Within HSE06+D3(BJ), C6H10N22O4 (space group P-1, #2) (remark: without LO-TO splitting) is found to have a highest Γ-point phonon frequency of 3638 cm^-1. Experiment gives it a highest zone-centre phonon of 3417 cm⁻¹ (infrared). Ba2CdF6 (space group I4/mmm, #139) was studied in r²SCAN, where its formation energy from the elements equals -3.56 eV per atom. Within PET-OMat-S (machine-learned potential), Sn2Si4GeC (space group Pm) (+3.38% shear strain between [001] and [010]) is found to have an energy difference ΔE with respect to the unstrained lattice of 3.017 meV/atom and a shear stress of 1.374 GPa. ordered Zr2Al0.5In0.5 (space group Pmmn, #59) was studied in HSE (remark: doubtful: it includes the strain energy of another functional's geometry), where its energy difference ΔE with respect to the P-6m2 ordered configuration equals -4.359 meV/atom. Within Stillinger-Weber (force field), Cd2S3Se3Zn4 (space group P3m1, #156) is found to have an arithmetic mean of the Voigt and Reuss shear moduli of 34.69 GPa, an E_Hill of 89.69 GPa, an elastic constant C11 of 115.5 GPa, an elastic constant C12 of 50.74 GPa, an elastic constant C13 of 46.35 GPa and an elastic constant C33 of 131.9 GPa. Ba2CaF6 (space group I4/mmm, #139) was studied in GGA-PBEsol (remark: doubtful), where its directional harmonic mean hole mass ⟨1/m_h*⟩⁻¹ equals 6.541 mₑ. Within DFT-LDA, MnCo7 (space group Fm-3m) (at 9 GPa) is found to have a total magnetic moment per atom of 1.07 μ_B/atom. Within r²SCAN, Ge4Si7C (space group P3m1) (-0.75% biaxial strain in the (0001) plane) is found to have a calculated bandgap energy of 0.00 eV.